First-principles data

At the r²SCAN+rVV10, for the best-conducting or the mean polarisation level, SrHf3S6 in C2/m shows an energy of the lowest plasmon for the best-conducting or the mean polarisation of 1.68 eV.
At the DFT (PBEsol) level, W2Re2CN in P-6m2 shows a density of 18.17 g/cm³ and a states at Fermi level of 0.35 per eV per atom.
At the r²SCAN, for the best-conducting or the mean polarisation level, Y3GeSi5 in P-62m shows an energy of the lowest plasmon for the best-conducting or the mean polarisation of 15.83 eV.
According to r²SCAN+D4, Hf2TeO6 in P21/c has a density of 8.64 g/cm³ and an energy above competing phases of 40 meV/atom.
According to r²SCAN+rVV10, Zr3TiO8 in P21 has a shear modulus of 85.1 GPa and a Young's modulus of 220 GPa.
According to r²SCAN+rVV10, YThN2 in I41/amd has a net moment of 0.00 μB per atom.
At the r2SCAN meta-GGA level, MoTc2C2 in P63/mmc shows an energy of formation of 0.17 eV per atom.
At the r²SCAN+rVV10, for the best-conducting or the mean polarisation level, Y5GeTe4 in I4/m shows an energy of the lowest plasmon for the best-conducting or the mean polarisation of 1.49 eV.
At the r²SCAN+rVV10 level, Sn3As3P in I213 shows a shear modulus of 28 GPa and a Young's modulus of 69 GPa.
At the r2SCAN meta-GGA level, NaMgCl3 in Pnma shows a volume of 21.4 Å³ per atom.
At the strained cells' levels (r²SCAN, without spin-orbit coupling) level, YCuZnAsP in P3m1 (temperature: 900, bands: hse06, carriers: electrons, doping: 19) shows an electrons' deformation potential of 1.5 eV.
According to HSE06 hybrid DFT, KSr2Hg2V3O12 in I41/acd has a calculated least direct gap of 3.55 eV.
According to r2SCAN meta-GGA, MgP2N4 in R-3 has an energy of formation of -0.83 eV per atom.
According to r2SCAN meta-GGA, LiScRhH6 in F-43m has a density of 3.75 g/cm³, an energy above competing phases of 20 meV/atom, a cohesive energy of 3.26 eV/atom and a states at Fermi level of 0.18 per eV per atom.
According to r2SCAN meta-GGA, FeBe4Ge in F-43m has an energy of formation of 0.02 eV per atom.
At the Boltzmann equation in the hybrid HSE06 level, Rb3Ca2VMo2O12 in Cc shows a share of the lattice thermal conductivity that is tunnelling between modes at 300 K by the Boltzmann equation in HSE06 of 51.11 %, a ratio of the best direction's lattice thermal conductivity to the worst's at 300 K by the Boltzmann equation in HSE06 of 1.31, a lattice thermal conductivity in its worst direction at 300 K by the Boltzmann equation in HSE06 of 0.67 W/(m K), a mean width of the phonons, as a share of their frequency, at 300 K by the Boltzmann equation in HSE06 of 4.70 % and a mean lattice thermal conductivity in HSE06 at 300 K of 0.75 W/(m K).
According to HSE06 hybrid DFT, Ge2Po3O10 in P-1 has a calculated least direct gap of 3.74 eV, a calculated band gap with spin-orbit coupling of 2.81 eV, a density of 7.75 g/cm³ and an energy above competing phases of 62 meV/atom.
According to r²SCAN+rVV10, Li3TaMo2Os2Ir4 in Immm has an energy of formation of -0.24 eV per atom.
According to r2SCAN meta-GGA, Pd3TeO6 in C2/m (temperature: 300) has a lattice thermal conductivity along c at 300 K by the Boltzmann equation in r2SCAN of 15.92 W/(m K).
At the r2SCAN meta-GGA level, a (101)-oriented surface of Pb2Re2O9 in I-4 (remark: perhaps lowered by a distortion) shows a surface energy of 0.20 J/m².
At the r2SCAN meta-GGA level, LiMg2AlS4 in I-4 shows a calculated band gap of 4.16 eV.
According to r²SCAN+rVV10, NiAs-type PtBi in P63/mmc has a bulk modulus of 125 GPa.
According to r²SCAN+rVV10, a (010)-oriented surface of Rb2SnCl2F2 in Pnma has an ionization potential of 5.70 eV.
According to r²SCAN+U, a (101)-oriented surface of Sr5Cu2O8 in I4/mmm has a surface energy of 0.90 J/m².
At the r²SCAN+D4 level, GeS in Cmcm shows a volume of 24.2 Å³ per atom. In the lab, GeS (Pnma) shows a volume of 20.48 Å³/atom (diffraction).
At the r2SCAN meta-GGA level, BeSi3H6 in P-1 shows a calculated Kane energy of the transition across the least direct gap of 0.05 eV.
According to r2SCAN meta-GGA, Cu3TaTe4 in I-4c2 has a volume of 27.2 Å³ per atom.
At the r²SCAN's bands fitted to HSE06's (with spin-orbit coupling) level, AgCuSiTe3 in Cc (temperature: 300, bands: hse06, carriers: holes, doping: 19) shows a band gap of the bands used, in HSE06 with spin-orbit coupling of 0.81 eV.
At the r2SCAN meta-GGA level, BaMnAsF in P4/nmm shows a density of 5.44 g/cm³, an energy above competing phases of -30 meV/atom and a cohesive energy of 4.48 eV/atom.
At the strained cells' stresses (r²SCAN) level, KBaBiUO7 in Ama2 shows a longitudinal modulus, as AMSET was given it of 158 GPa.
According to r²SCAN+U, CuTiO3 in Cc has a net moment of 0.00 μB per atom.
According to r2SCAN meta-GGA, HfAl3C3 in P63/mmc has a width of the clear window above the lowest plasmon of 0.43 eV, a width of the hyperbolic range of photon energy of 1.37 eV, a chroma C* of 14, a lightness L* of 53, a redness a* of -3 and a yellowness b* of -14.